When HfSiC2 (R3m) (+2.25% shear strain between [11-20] and [1-100]) is calculated with r2SCAN, the energy relative to the unstrained structure is 2.211 meV/atom and the tangential stress is 2.356 GPa. We ran WC on NbBSi2 (R3m) (+1.5% biaxial strain in the (0001) plane) and found that its theoretical Eg is 0.00 eV. When AgTlI2 (I4/mcm) (+1% biaxial strain in the (001) plane, other dimensions held) is calculated with SevenNet-0 (machine-learned potential) (remark: without LO-TO splitting), the highest Γ-point phonon frequency is 103 cm^-1. We ran PBE on Ge5Si3 (P3m1) (+1% uniaxial strain along [11-20], other dimensions held) and found that its average nearest-neighbor distance is 2.428 Å, its minimum distance from Si to its nearest neighbors is 2.361 Å and its longest Si–X distance (X = first-shell neighbor) is 2.454 Å. We ran PBE on Al2YLaO6 (R32) (+0.75% biaxial strain in the (10-10) plane) and found that its average volume per atom is 10.9 Å3/atom. We ran PBEsol on rock-salt PbTe (Fm-3m) and found that its cell length a is 6.429 Å, its ρ_calc is 8.367 g/cm³, its average nearest-neighbor distance is 3.215 Å, its minimum distance from Pb to its nearest neighbors is 3.215 Å and its longest Pb–X distance (X = first-shell neighbor) is 3.215 Å. Experiment gives it a = 6.46 Å (cubic, 298 K) and a density of 8.15 g/cm³ (altaite, natural mineral). We ran PBE+D3(BJ) on MoWSSe3 (Pmn2_1) (+0.5% biaxial strain in the (010) plane) and found that its average volume per atom is 19.3 Å3/atom. When Nb3YC3 (P-6m2) (+1.5% biaxial strain in the (0001) plane) is calculated with PET-OMAD-S (machine-learned potential) (remark: doubtful: it relaxed to a cell whose proportions differ from the given one's by over 8%), the average volume per atom is 15.8 Å3/atom. We ran Stillinger-Weber (force field) on ordered Hg0.5Zn0.5Se (P3m1) (+1% uniaxial strain along [0001]) (remark: without LO-TO splitting) and found that its highest Γ-point phonon frequency is 315 cm^-1. When w-boron nitride is calculated with rev-vdW-DF2, the average volume per atom is 5.9 Å3/atom. Measurements on BN (F-43m) find a volume of 5.91 Å³/atom (diffraction). When ordered MnSe0.5Te0.5 (P3m1) (on the lattice of Zn2SeTe) is calculated with rev-vdW-DF2, the average vF is 1.701 10⁵ m/s and the largest on-site spin moment is 4.231 μ_B. We ran PBE on ordered Mg0.5Cd0.5S (R3m) and found that its theoretical Eg is 1.71 eV.